Calculated properties

According to HSE06 hybrid DFT, a (001) slab of GaY<sub>2</sub>Te [Cmcm] (6.2 Å slab) has a density of states within about 0.2 eV of the Fermi level of 0.937 states/eV per atom.

At the r2SCAN meta-GGA level, a (100) slab of Ga<sub>2</sub>Mg<sub>5</sub>Ba [Immm] (11.2 Å slab) shows a density of states within about 0.2 eV of the Fermi level of 0.498 states/eV per atom.

According to optB88-vdW, a (110) slab of MoW<sub>5</sub> [C2/m] (12.0 Å slab) has a density of states within about 0.2 eV of the Fermi level of 0.741 states/eV per atom.

At the r2SCAN-L level, Ni3Sn-type Pt<sub>3</sub>U shows a density of states within about 0.2 eV of the Fermi level of 1.043 states/eV per atom, a spin polarisation near the Fermi level of 78.12 % and a largest spin moment on one atom of 1.751 μB. Measurements on it find an ordered moment of 0.018 μB (hexagonal MgCd3-type, single crystal, for U, neutron diffraction).

At the r2SCAN meta-GGA level, a (110) slab of tetragonal YSi<sub>2</sub> (8.3 Å slab) shows a density of states within about 0.2 eV of the Fermi level of 0.408 states/eV per atom.

According to r2SCAN meta-GGA, a (001) slab of AlFe [Imma] (8.2 Å slab) has a density of states within about 0.2 eV of the Fermi level of 0.477 states/eV per atom, a spin polarisation near the Fermi level of -18.21 % and a largest spin moment on one atom of 2.754 μB.

According to r2SCAN+D3(BJ), AuBa<sub>2</sub>O<sub>4</sub> [I4/mmm] has a density of states within about 0.2 eV of the Fermi level of 0.079 states/eV per atom.

At the DFT (PBEsol) level, the (10-10) surface of Zr3Ni4Si2 [P-62m] (5.4 Å film) shows a density of states within about 0.2 eV of the Fermi level of 1.034 states/eV per atom.